DFT results

At the DFT (r2SCAN) level, BeCaO2 (space group P3121) shows a nearest neighbours (Be–O) of 1.61 Å and a nearest neighbours (Ca–O) of 2.35 Å.
According to DFT (r2SCAN), BaInSi (space group P63/mmc) has an electrons per atom (filled shells, Ba 5p) of 6.0, a band centre from the Fermi level (filled shells, Ba 5p) of -13.87 eV, an electrons per atom (filled shells, In 5s) of 1.2, a band centre from the Fermi level (filled shells, In 5s) of -6.19 eV, an electrons per atom (filled shells, In 5p) of 2.5 and a band centre from the Fermi level (filled shells, In 5p) of -2.88 eV.
At the DFT (r2SCAN) level, Cu6GaZn8 (space group R-3) shows a mean Bader basin volume (Cu) of 13.5 Å³, a mean Bader basin volume (Zn) of 14.6 Å³ and a mean Bader basin volume (Ga) of 14.9 Å³.
At the DFT (r2SCAN) level, La (space group P6/mmm) shows a volume of 37.3 Å³/atom. Measurements on La (Fm-3m) find a volume of 37.03 Å³/atom (diffraction).
At the DFT (r2SCAN) level, Ti4ZnIn3 (space group P4/mmm) shows a plasma frequency of 3.48 eV, a rms Fermi velocity of 4.27 ×10⁵ m/s, a resistivity times mean free path of 18.3 ×10⁻¹⁶ Ω m², a lowest plasma frequency of 1.47 eV, a highest plasma frequency of 4.13 eV and a resistivity times mean free path along best axis of 12.9 ×10⁻¹⁶ Ω m².
At the DFT (r2SCAN) level, AgGaMg2Zn (space group P21/m) shows a unscreened plasma energy of free electrons of 5.76 eV, a least unscreened plasma energy over polarisations of 4.80 eV, a lowest plasmon of 11.70 eV, a plasmonic quality −ε1/ε2 at 633 nm of 0.56, a sunlight absorbed by an opaque piece of 26 % and a daylight through a 10 nm film of 14 %.
At the r²SCAN+rVV10 level, AcSe4Tl2Y (space group P2/m) shows a volume of 31.2 Å³/atom.
At the r²SCAN+U level, CoFe2MgO24P6Ti3 (space group P1) shows a quadrupole coupling size (Co) of 87.9 MHz and a highest NQR line (Co) of 17.9 MHz.
At the DFT (r2SCAN) level, Mo6ZnSi (space group Pm-3) shows a shear modulus of 133 GPa, a Young's modulus of 339 GPa, a Poisson ratio of 0.28, a density of 9.42 g/cm³, a hydrostatic bulk modulus of 252 GPa and a universal anisotropy index of 0.18.
At the DFT (r2SCAN) level, Y2RhAl3 (space group P63/mmc) shows an energy of formation of -0.78 eV/atom.
At the r²SCAN+rVV10 level, Cl7CsIn2Mg2 (space group R32) shows an energy of formation of -1.75 eV/atom.
According to DFT (r2SCAN), SrAgCdF6 (space group C2) has a magnetisation of 0.078 T.